First-principles data

formula, space group, system, functional, result, measured
α-MoTe₂, -, -, HSE06@PBE, computed band gap 1.06 eV, "band gap = 1.0 eV (2H, indirect, bulk)"
NiP, No. 194, -, MACE-MPA-0 (machine-learned potential), volume 12.6 Å³/atom, NiP (Pbca): volume = 12.72 Å³/atom (diffraction)
ScY₂AlN₄, No. 111, -, GGA-PBEsol, mean electron effective mass 0.34 m_e, -
HfSnTe₂Se₂, No. 5, [100] axis strained uniaxially by +0.75%, HSE, computed band gap 1.03 eV, -
Na₃CuI₄, No. 166, 1 GPa, HSEsol, computed band gap 3.35 eV, -
ordered HfS₀.₅Se₁.₅, -, ultrathin sheet, GGA-PBE, ionization energy 5.69 eV, -
Pt₃PdSi₄, No. 26, "under uniaxial strain of -1.5% in the [100] direction, other dimensions fixed", GGA-PBE, computed band gap 0.00 eV, -
γ-GaSe, R3m, -2% biaxial strain in the (0001) plane, SevenNet-0+D3(BJ) (machine-learned potential), lowest optical phonon at the zone centre (negative if imaginary) 41.55 cm⁻¹, -